[MACE-MPA-0 (machine-learned potential)] Tl₃SbS₃ (#160): ΔEf = -0.35 eV atom⁻¹
[PBEsol+SOC] HfSSe, 2D sheet: calculated direct gap Eg,dir = 0.502 eV
[rev-vdW-DF2] scacchite (MnCl₂) (#166) (remark: not the ground state; without LO-TO splitting): highest optical phonon frequency at Γ = 246 cm^-1 [expt.: highest zone-centre phonon 234.5 cm⁻¹ (298 K, A1g mode, Raman)]
[DFT-PBE] WTi₃Si₄ (#47): mean density of states in a window of roughly ±0.2 eV centred on EF = 0.548 states/eV per atom
[PBE+D3(BJ)] rock-salt InAs (#225) (remark: doubtful: it includes the strain energy of another functional's geometry): total energy per atom referenced to the zinc-blende (B3) structure = 116.0 meV per atom
[DFT (LDA)] ZnHg (#123): mean density of states in a window of roughly ±0.2 eV centred on EF = 0.270 states/eV per atom, VRH shear modulus G = 8.02 GPa, E_VRH = 23.25 GPa, elastic stiffness constant C11 = 78.03 GPa, elastic stiffness constant C12 = 69.64 GPa, elastic stiffness constant C13 = 68.27 GPa
[DFT-PBEsol] NbTa₂N₃ (#174), -1% isotropic strain within the (101̄0) plane: unit cell dimension c = 2.866 Å, density ρ = 12.40 g/cc, average nearest-neighbor distance ⟨dNN⟩ = 2.065 Å, smallest first-neighbour distance of niobium = 2.147 Å, distance from niobium to the furthest atom in its first coordination sphere = 2.157 Å, strain along the (101̄0) plane normal = 0.731 %
[PBE+D3(BJ)] Tl₃HgNa₄ (#115) (remark: doubtful): mean density of states in a window of roughly ±0.2 eV centred on EF = 0.268 states/eV per atom
[DFT-PBE] TaSbS₈ (#89) (remark: doubtful: the gap is so narrow that the bands may be crossed or inverted): calculated direct gap Eg,dir = 0.218 eV
[rigid-ion Morse (force field)] ZrBaGe₂O₇ (#74): average volume per atom = 11.9 Å^3/atom
[RPBE] Ru, [0001]–[11̄00] shear strain: +1.12%: mean density of states in a window of roughly ±0.2 eV centred on EF = 0.844 states/eV per atom, mean magnitude of the group velocity on the Fermi surface = 6.591 10⁵ m/s, strain energy Es = 0.960 meV per atom, σ_shear = 1.978 GPa
[DFT-PBE] Ga₂NP (#156), uniaxial ε_[112̄0] = +1.5%, ε⊥ = 0: strain energy Es = 1.724 meV per atom, uniaxial stress (tension positive) = 2.437 GPa
[DFT-PBEsol] AlSb (#119): average volume per atom = 22.6 Å^3/atom [expt.: AlSb (F-43m): volume 28.86 Å³/atom (diffraction)]
[HSE03] SnMn₂NiO₆ (#146), +3% biaxial strain in (0001), no Poisson relaxation: calculated energy gap = 0.52 eV
[PBE+D3(BJ)] BiSbTe2 (P3m1), +2.4% uniaxial strain along [1-100]: average volume per atom = 33.2 Å^3/atom
[DFT-PBEsol] AlInNAs (#160): average volume per atom = 18.7 Å^3/atom
[HSE06@PBE] Ga₃InTe₂Se₂ (#156), +2% biaxial strain in (0001), no Poisson relaxation: calculated direct gap Eg,dir = 0.386 eV
[DFT-r2SCAN] TaTiSn₂O₆ (#123): ΔEf = -2.28 eV atom⁻¹
[PBE+U] Ga₄Fe₃YO₁₂ (#5): average volume per atom = 12.5 Å^3/atom
[HSE06@PBE] ZnMgCl₄, 2D sheet: calculated energy gap = 5.98 eV
[PBE+D3(BJ)] GaB₃N₃As (#25): ΔEf = -0.15 eV atom⁻¹
[SevenNet-l3i5 (machine-learned potential)] Pd₆PtFe (#123): ΔEf = -0.01 eV atom⁻¹
[DFT-r2SCAN] WTi (#221), uniaxial ε_[111] = +2.4%, ε⊥ = 0: mean density of states in a window of roughly ±0.2 eV centred on EF = 1.652 states/eV per atom, mean magnitude of the group velocity on the Fermi surface = 4.487 10⁵ m/s, strain energy Es = 7.556 meV per atom, uniaxial stress (tension positive) = 6.452 GPa
[PBE+U] Co₂ScBaO₅ (#129): highest spin magnetic moment among all atomic sites = 2.890 μB
[DFT-PBEsol] monoclinic YLiO₂ (#14), uniaxial ε_[010] = -3.6%, ε⊥ = 0: average nearest-neighbor distance ⟨dNN⟩ = 1.942 Å, smallest first-neighbour distance of yttrium = 2.173 Å, distance from yttrium to the furthest atom in its first coordination sphere = 2.316 Å
[PET-OMat-S+D3(BJ) (machine-learned potential)] ZrO2 (P42/nmc): compression modulus = 180 GPa [expt.: ZrO2 (ZrO2 type, 7-coordinated, P21/c): bulk modulus 210 GPa]
[DFT-r2SCAN] Zn₂Cd₄SSe₅ (#156): mh* (harmonic average over directions) = 0.349 m0
[DFT-PBE] GeGa₂Te₄, 2D sheet: mean density of states in a window of roughly ±0.2 eV centred on EF = 0.215 states/eV per atom
[PET-OMat-S (machine-learned potential)] linzhiite (FeSi₂), uniaxially strained by +1.5% along [100]: average volume per atom = 12.6 Å^3/atom [expt.: unstrained FeSi2 (P4/mmm): volume 12.88 Å³/atom (diffraction)]
[DFT-HSE06] NaInI2O6 (Pc), on the lattice of NaLiI2O6: calculated direct gap Eg,dir = 1.858 eV
[DFT-PBEsol] NbPb₂ScO₆ (#38): mh* (harmonic average over directions) = 0.569 m0, VRH shear modulus G = 49.17 GPa, E_VRH = 128.2 GPa, νH = 0.304, polycrystalline longitudinal sound velocity = 4.719 km/s
[DFT-PBEsol] HfTiC₂ (#166): density ρ = 9.379 g/cc, average nearest-neighbor distance ⟨dNN⟩ = 2.211 Å, lattice parameter a = 3.159 Å, unit cell dimension c = 15.39 Å, avg. NN distance at the Hf site (6 neighbors) = 2.268 Å